{"compound": "MnS", "space_group": "P6₃/mmc", "system": "strained +2.25% in shear between [11̄00] and [0001]", "method": "PBEsol", "net magnetization [μ_B/atom]": 0.00}
{"compound": "O₂Ru", "space_group": "I4₁/amd", "experiment": "O2Ru (P42/mnm): volume = 10.46 Å³/atom (diffraction)", "method": "GFN1-xTB (tight binding)", "mean atomic volume [Å³ per atom]": 12.2}
{"compound": "orthorhombic GeNi", "experiment": "a = 5.381, b = 3.428, c = 5.811 Å (diffraction, on the paper's own axes)", "method": "PBEsol", "density ρ [g/cc]": 8.312, "⟨d_NN⟩ [angstrom]": 2.324, "a [angstrom]": 5.298, "lattice parameter b [angstrom]": 3.460, "lattice parameter c [angstrom]": 5.726, "average nearest-neighbor distance at the 8-coordinate Ge site [angstrom]": 2.514}
{"compound": "CaNdV2O5", "space_group": "P4/mmm", "method": "PBEsol", "remark": "doubtful: the cells may be in different spin or electronic states, so their differences needn't come from the stated change", "N(E) within ~0.2 eV of E_F [states/eV per atom]": 1.075, "degree of spin polarisation around E_F [%]": 56.02}
{"compound": "Ba₂FeNbO₆", "space_group": "P4/mmm", "system": "P4/mmm site ordering, fraction of unlike pairs = 67%", "method": "SevenNet-l3i5 (machine-learned potential)", "mean atomic volume [Å³ per atom]": 14.0}
{"compound": "rock-salt SSc", "system": "(110) biaxial strain, ε = -0.75%", "method": "BLYP", "lowest Γ-point phonon frequency excluding acoustic modes (imaginary reported as negative) [1/cm]": 267.9}
{"compound": "AgP₂", "space_group": "P2₁/c", "system": "(001) biaxial strain, ε = +2%", "method": "HSE06@PBE", "computed band gap [eV]": 1.01}
{"compound": "Ag₅Sn₂Zr", "space_group": "Pmm2", "system": "(100) biaxial strain, ε = +2%", "method": "PBEsol", "N(E) within ~0.2 eV of E_F [states/eV per atom]": 0.451, "elastic strain energy [meV atom⁻¹]": 6.918, "avg. in-plane stress (+ = tension) [GPa]": 2.772}
{"compound": "MnO₂Zn", "space_group": "Pmc2₁", "system": "(001) biaxial strain, ε = -2%", "method": "PET-OMat-S (machine-learned potential)", "elastic strain energy [meV atom⁻¹]": 5.333, "avg. in-plane stress (+ = tension) [GPa]": -3.293}
{"compound": "Bi₂FeI₂Os", "space_group": "P2/m", "system": "(100) biaxial strain, ε = +3%", "method": "SevenNet-0 (machine-learned potential)", "mean atomic volume [Å³ per atom]": 27.5}
{"compound": "In₄SSe₂Te", "system": "2D form", "method": "PBEsol", "remark": "doubtful", "EA [eV]": 4.50}
{"compound": "CuPt-ordered As₂GaIn", "system": "(0001) biaxial strain, ε = -1%", "method": "PBE", "remark": "without LO-TO splitting", "ω_max(Γ) [1/cm]": 237}